Computed values

According to HSEsol, Ca4GdO(BO3)3 [Cm] has a volume of 12 A^3/atom. Measurements on it find a volume of 12.49 Å³/atom (diffraction).
At the PBE0 level, tetragonal caesium superoxide shows a volume of 24 A^3/atom. Experimentally, it has a volume of 24.55 Å³/atom (diffraction).
According to PBE0, CuHg(SeO3)2 [P21/c] has a calculated VBM–CBM gap of 4.6 eV.
According to vdW-DF2, cubic europium(II) titanate has a unit cell dimension a of 3.988 Å. As measured, it has a = 3.89 Å (cubic perovskite).
At the r2SCAN0 level, Cs1 Lu7 S11 [Cmce] shows a calculated Eg (direct) of 3.91 eV.
According to r2SCAN, cuprostibite (dicopper antimonide) has a heat of formation of 0.0 eV atom⁻¹. Experimentally, it has a formation enthalpy of -2.75 kcal/mol.
At the rev-vdW-DF2 level, β-iron(II) sulphate shows a unit cell dimension a of 8.745 Å, a unit-cell edge length b of 6.757 Å and a unit-cell parameter c of 4.813 Å. Experimentally, it has a = 8.704, b = 6.801, c = 4.787 Å (293 K, diffraction, on the paper's own axes).
At the optB88-vdW level, alpha-trimagnesium dibismuthide shows a volume of 28 A^3/atom.
At the HSEsol level, YAG (Y3Al5O12) [Ia-3d] shows a ΘD of 753 K. Experimentally, Y3Al5O12 (Ia-3d) has a Debye temperature of 750 K (single crystal).
At the r2SCAN+D3 level, orthorhombic potassium cyanide [Pmmn] shows an isotropic modulus of rigidity of 6.21 GPa, an isotropic modulus of elasticity E of 16.8 GPa and an aggregate Poisson's ratio of 0.350.
According to AM05, fluorite-type AuIn2 has a volume of 23 A^3/atom. Experiment gives AuIn2 (Fm-3m) a volume of 22.91 Å³/atom (diffraction).
At the PET-OMAD, harmonic, on a structure that the potential relaxed and DFT didn't level, CsCl-type thallium monobromide [Pm-3m] shows a TO phonon frequency at Γ of 39.4 cm^-1. In the lab, it shows a zone-centre TO phonon of 43 cm⁻¹ (infrared reflectivity oscillator fit).
At the HSEsol level, lithium metagermanate [Cmc21] (remark: the highest polar mode's) shows a TO phonon frequency at Γ of 833 cm^-1.
According to RPBE, thorianite (thorium(IV) oxide) has a heat of formation of -3.7 eV atom⁻¹. In experiments on it, the formation enthalpy is -1227 kJ/mol (thorianite, cubic, 298 K).
According to revPBE, β-dipotassium sulfate has a second-order elastic constant C33 of 21.0 GPa, a second-order elastic constant C44 of 6.3 GPa and a second-order elastic constant C66 of 13.6 GPa.
According to revPBE+D3, fluorite calcium difluoride has a NAC-corrected ω_max at Γ of 454 cm^-1 and a νLO(Γ) of 454 cm^-1. In the lab, it shows a zone-centre LO phonon of 474 cm⁻¹ (fluorite, 300 K).
According to PBE0, Li2 Mo1 O6 Te1 [P21/c] has a unit cell dimension a of 5.368 Å, a unit-cell edge length b of 13.167 Å, a unit-cell parameter c of 8.432 Å and a unit cell parameter beta of 124.58 °.
At the RPBE level, B20 Eu9 Mg1 O41 S2 [P63/m] (remark: it relaxed far from the starting structure) shows a spin contribution to the Eu magnetic moment of 6.37 μB.
At the BLYP level, ErBiW2O9 [Pnma] shows a unit cell dimension a of 32.730 Å, a unit-cell edge length b of 5.764 Å and a unit-cell parameter c of 4.000 Å. In the lab, it shows a = 32.112, b = 5.64, c = 3.958 Å (293 K, diffraction, on the paper's own axes).
According to revTPSS, chromic fluoride [R-3c] has a calculated Eg (direct) of 2.23 eV.
At the r2SCAN+D3 level, magnesium gallium sulfide [C2/c] shows a unit cell dimension a of 12.714 Å, a unit-cell edge length b of 22.509 Å, a unit-cell parameter c of 6.379 Å and a unit cell parameter beta of 108.68 °.
According to r2SCAN+rVV10, rock-salt rubidium iodide has a heat of formation of -1.7 eV atom⁻¹. In experiments on it, the formation enthalpy is -333.9 kJ/mol, or -1.73 eV/atom (B1, 298.15 K).
At the HSEsol level, phenacite-type lithium orthomolybdate (remark: of the electrons alone, at long wavelengths) shows a n of 1.65 and a double refraction of 0.00515.
At the revPBE level, ZnSnSb2 [I-42d] shows a calculated VBM–CBM gap of 0.0 eV. In the lab, it shows a band gap of 0.4 eV.